Calculated properties

With GGA-PBEsol, we obtain for ZnHfN$_2$ in R$\bar{3}$m (remark: without LO-TO splitting) a highest phonon wavenumber at q = 0 (without LO–TO splitting) of 812 1/cm. Calculations on Zr$_2$WRh in P4/mmm with BLYP yield a heat of formation of -0.44 eV atom⁻¹. Calculations on InGa$_5$Sb$_6$ in Pmm2 with PET-OMat-S (machine-learned potential) yield a θ$_D$^el of 229.7 K. With PET-OMat-S (machine-learned potential), we obtain for NaPbSeCl in R3m a modulus of rigidity (Hill average) of 14.34 GPa, a Hill-averaged Young's modulus of 36.03 GPa, a second-order elastic constant C$_{11}$ of 48.57 GPa, a second-order elastic constant C$_{12}$ of 18.13 GPa, a second-order elastic constant C$_{13}$ of 13.75 GPa and a second-order elastic constant C$_{33}$ of 36.84 GPa. Calculations on LiAgHgSiSe$_3$Te in P1 with MACE-MPA-0 (machine-learned potential) yield a heat of formation of -0.45 eV atom⁻¹. Calculations on Sr$_3$SiO in Imma with revPBE0 yield a volume of 26.0 Å3/atom. Experiment gives Sr3SiO (Pnma) a volume of 25.54 Å³/atom (diffraction). Calculations on Rh$_2$As$_2$SeS in P2$_1$ with HSE yield a mass density of 7.723 g/cm^3, a mean distance to the closest neighbouring atom of 2.374 Å, an a-axis length of 5.854 Å, a unit-cell edge length b of 5.855 Å, a c-axis lattice parameter of 5.856 Å and a ∠(a, c) of the conventional cell of 90.64 degrees. With PBEsol+D3(BJ)-ATM, we obtain for AgI in Cmme (remark: doubtful: it relaxed to a cell whose proportions differ from the given one's by over 8%; without LO-TO splitting) a highest phonon wavenumber at q = 0 (without LO–TO splitting) of 222 1/cm. Measurements on AgI (P63mc) find a highest zone-centre phonon of 112 cm⁻¹ (nanostructure, Raman scattering). With r²SCAN, we obtain for ZnAlAsS in R3m (-3.6% biaxial strain in the (0001) plane) a volume of 20.1 Å3/atom. With GGA-PBEsol, we obtain for K2SbO3F in I4mm an orientationally averaged effective hole mass (harmonic average) of 1.296 m0, a modulus of rigidity (Hill average) of 38.06 GPa, a Hill-averaged Young's modulus of 96.63 GPa, a second-order elastic constant C$_{11}$ of 181.3 GPa and a second-order elastic constant C$_{12}$ of 37.24 GPa. Calculations on Ti$_2$W$_3$C$_2$N$_3$ in P$\bar{6}$m2 with SCAN yield a heat of formation of -0.59 eV atom⁻¹. With HSE06+D3(BJ), we obtain for TiTaSnSe$_6$ in P3m1 a theoretical band gap E$_g$ of 0.00 eV. Calculations on Na2HgSnS3Te in Cm (on the lattice of Ag2HgSnS3Te) with HSE yield a theoretical band gap E$_g$ of 1.76 eV. With HSEsol, we obtain for YPt$_5$Al$_2$ in I4/mmm a lowest optical phonon frequency at Γ (imaginary shown as negative) of 78.34 1/cm. Calculations on Cd4SSeTe2 in I-42m with r²SCAN yield an orientationally averaged effective hole mass (harmonic average) of 0.233 m0. Calculations on CuGaSTe in I212121 with HSE yield a theoretical band gap E$_g$ of 1.32 eV. Calculations on WZrSi2 in Imm2 with HSE yield a theoretical band gap E$_g$ of 0.00 eV. Calculations on Ga$_6$N$_2$PAs$_3$ in P3m1 with GGA-PBEsol yield a modulus of rigidity (Hill average) of 41.38 GPa, a Hill-averaged Young's modulus of 107.1 GPa, a second-order elastic constant C$_{11}$ of 135.4 GPa, a second-order elastic constant C$_{12}$ of 65.87 GPa, a second-order elastic constant C$_{13}$ of 48.09 GPa and a second-order elastic constant C$_{33}$ of 189.2 GPa. With GGA-PBEsol, we obtain for Al$_3$NP$_2$ in Imm2 a heat of formation of -0.73 eV atom⁻¹. With r²SCAN, we obtain for Sn$_6$SSe$_4$Te in P3m1 a lowest optical phonon frequency at Γ (imaginary shown as negative) of 26.40 1/cm. Calculations on LuBrI$_2$ in P2$_1$/m with rVV10 (remark: without LO-TO splitting) yield a highest phonon wavenumber at q = 0 (without LO–TO splitting) of 156 1/cm. With GGA-PBEsol, we obtain for In$_3$BAs$_3$Sb in Pm a volume of 25.5 Å3/atom. With GGA-PBEsol, we obtain for Rb$_2$CrBr$_4$ in I4/mmm (on the lattice of Rb2CrCl4) (remark: without LO-TO splitting) a highest phonon wavenumber at q = 0 (without LO–TO splitting) of 286 1/cm. With r2SCAN+SOC, we obtain for Ta$_2$W$_4$Mo in R$\bar{3}$m a heat of formation of -0.12 eV atom⁻¹. Calculations on Pb2Zn3S2Se3 in R3m with r²SCAN yield a heat of formation of -0.66 eV atom⁻¹. Calculations on Ta$_2$Mo$_2$S$_7$Se in P3m1 with optB86b-vdW yield a theoretical band gap E$_g$ of 0.00 eV. With GGA-PBEsol, we obtain for BeCd$_2$S$_3$ in P$\bar{3}$m1 a theoretical band gap E$_g$ of 0.24 eV. With HSE12, we obtain for α-PbO2-type SnO2 in Pbcn (+2.4% biaxial strain in the (001) plane, other dimensions held) a theoretical direct gap E$_g$,dir of 3.136 eV. When SnO2 (Pbcn) is measured, the band gap is 3.74 eV (film, optical transmission). Calculations on Sc6AlGaN2 in Fm-3m with WC (remark: doubtful: it includes the strain energy of another functional's geometry) yield a formation energy referenced to the Pm$\bar{3}$m phases of Sc$_3$GaN and Sc$_3$AlN of 0.914 meV per atom. Calculations on Pt$_2$Cu$_3$ in C2/m with EAM (force field) yield a modulus of rigidity (Hill average) of 46.08 GPa, a Hill-averaged Young's modulus of 127.0 GPa, a ν$_{VRH}$ of 0.378, an isotropic aggregate V$_P$ of 3.878 km s⁻¹, a polycrystalline shear wave velocity of 1.719 km s⁻¹ and a θ$_D$^el of 249.8 K. With GGA-PBEsol, we obtain for ZnSnBi$_2$ in I$\bar{4}$2d a density of states within about 0.2 eV of the Fermi energy of 0.105 states/eV per atom, a modulus of rigidity (Hill average) of 15.75 GPa, a Hill-averaged Young's modulus of 41.76 GPa, a second-order elastic constant C$_{11}$ of 53.13 GPa, a second-order elastic constant C$_{12}$ of 33.39 GPa and a second-order elastic constant C$_{13}$ of 32.82 GPa. Calculations on Rb2CaF4 in I4/mmm with PET-MAD-S 1.6 (machine-learned potential) yield a B$_0$ of 41 GPa.